First-principles data

Formula & Space group & measured & Functional & Remark & Result \\
\hline
GeBrCl & Pnma & - & HSE06 & - & calculated smallest direct gap 3.62 eV \\
Ba$_{2}$Rh$_{3}$PdH & No. 160 & - & r2SCAN & - & volume 18 Å³/atom \\
Cu2HgI4 & I-4 & Cu2HgI4 (I-42m): band gap = 1.96 eV (film, optical measurement) & HSE06 & - & calculated band gap 1.8 eV \\
Lu$_{2}$NiCO$_{2}$ & No. 71 & - & r²SCAN+rVV10 & - & maximum magnetic moment on an individual atom 0.63 μB; volume magnetization μ$_{0M}$ 0.00 T; energy change from FM to the most stable non-FM ordering -39 meV per magnetic atom \\
rubidium hexafluorotitanate & No. 164 & - & r2SCAN & without LO-TO splitting & maximum zone-center phonon frequency (no LO-TO splitting) 596 1/cm \\
corundum-type Mg4Ta2O9 & P-3c1 & - & r2SCAN & - & calculated band gap 4.8 eV \\
cotunnite-type thorium disulfide & - & - & HSE06 & - & calculated band gap 1.8 eV \\
CaMgBeN2 & I4mm & - & r2SCAN & - & volume 13 Å³/atom \\
BaCuF$_{4}$ & No. 36 & - & r²SCAN+rVV10 & - & maximum magnetic moment on an individual atom 0.74 μB; volume magnetization μ$_{0M}$ 0.00 T; energy change from FM to the most stable non-FM ordering -34 meV per magnetic atom \\
Li4Ni3Zn3 & R3m & - & PBEsol, fully quasi-harmonic & - & mean linear thermal expansion coefficient at 300 K (full QHA, PBEsol) 22.3 ppm/°C \\
α-sodium hexafluoroaluminate & - & - & HSE06 & - & calculated band gap 9.5 eV \\
ThBe$_{2}$H$_{2}$ & No. 164 & - & phonons alone in PBEsol, at 300 K & - & electron MFP at 300 K 32.6 nm \\